Computed values

When In2AlAs3 [P3m1] is calculated with PBE, the elastic stiffness coefficient c44 is 25.47 GPa, the Poisson's ratio (Voigt–Reuss–Hill average) is 0.272, the empirical-model Hv is 4.334 GPa, the longitudinal sound velocity vl (polycrystalline) is 4.345 km s⁻¹, the aggregate shear-wave velocity VS is 2.433 km s⁻¹ and the θD^el is 267.2 K.
We ran PBEsol on TaScN₂ [P6₃/mmc] (+3% shear strain between [0001] and [1-100]) and found that its nearest-neighbor distance averaged over all atoms is 2.170 Å, its smallest first-neighbour distance of nitrogen is 2.162 Å and its distance from nitrogen to the furthest atom in its first coordination sphere is 2.233 Å.
We ran revPBE on NiCo₆Fe₇ [P2/m] (+1% biaxial strain in the (001) plane) and found that its net magnetization is 2.23 μB/atom.
We ran mBJ on HgPbS₂ [P3m1] and found that its mh* (harmonic average over directions) is 0.805 m_e.
We ran PBE on TiZrPbSrO₆ [Pmm2] and found that its mh* (harmonic average over directions) is 0.540 m_e.
When CrK₂F₄ [Fmmm] is calculated with SevenNet-0 (machine-learned potential) (remark: not the ground state), the average volume per atom is 17.5 Å³/atom.
When WZ aluminium arsenide (+4.5% shear strain between [0001] and [11-20]) is calculated with LDA (remark: without LO-TO splitting), the highest phonon wavenumber at q = 0 (without LO–TO splitting) is 363 cm^-1. In the lab, unstrained AlAs (zinc blende, F-43m) shows a highest zone-centre phonon of 363 cm⁻¹ (Raman).
When Ni₂CoRuSi₈ [Cmmm] is calculated with PET-OMat-S (machine-learned potential), the lowest zone-center optical phonon frequency (negative if imaginary) is 85.41 cm^-1.